Computed values

| Crystal | Space group | Functional | Incompressibility [GPa] | experiment |
|---|---|---|---|---|
| cubic SiC | I-43d | r2SCAN | 221 | SiC (zinc-blende (B3, 3C), F-43m): bulk modulus 228 GPa (powder, 300 K, in situ synchrotron XRD) |